| compound | symmetry | system | method | result | lab value |
|---|---|---|---|---|---|
| caesium hexafluoroarsenate | R-3, No. 148 | (11-20) surface plane, film 7.4 angstroms in thickness | LDA | electron affinity 3.94 eV | - |
| rocksalt aluminium nitride | - | - | HSE06 | calculated smallest direct gap 7.087 eV | AlN (F-43m): smallest direct gap = 5.93 eV (film, spectroscopic ellipsometry) |
| Zn<sub>4</sub>GeSiO<sub>8</sub> | I-4, No. 82 | - | PBE+D3(BJ) | calculated widest gap near the Fermi level 2.442 eV; calculated gap between filled and empty levels 2.442 eV | - |
| L12 NbZn<sub>3</sub> | - | v<sub>Nb</sub> (q = 0) defect, 32-atom supercell | LDA | density of states within about 0.4 eV of the Fermi level 0.414 states/eV per atom | - |
| CoNiSi<sub>4</sub> | C2/m, No. 12 | (100) surface plane, film 6.2 angstroms in thickness | PBEsol | surface energy 1.49 J/m2 | - |
| PdTeSe | P3m1, No. 156 | (11-20) surface plane, film 9.8 angstroms in thickness | r2SCAN | work function 4.68 eV | - |
| 4H-metallic silver | P6<sub>3</sub>/mmc, No. 194 | (10-10) surface plane, film 7.6 angstroms in thickness | PBE | surface energy 0.76 J/m2 | Ag (Fm-3m): mean surface energy = 1.13 J/m² (solid-vapor) |
| ordered AlP<sub>0.5</sub>As<sub>0.5</sub> | R3m, No. 160 | (11-20) surface plane, film 9.9 angstroms in thickness | HSE06@PBE | calculated band gap 1.50 eV | - |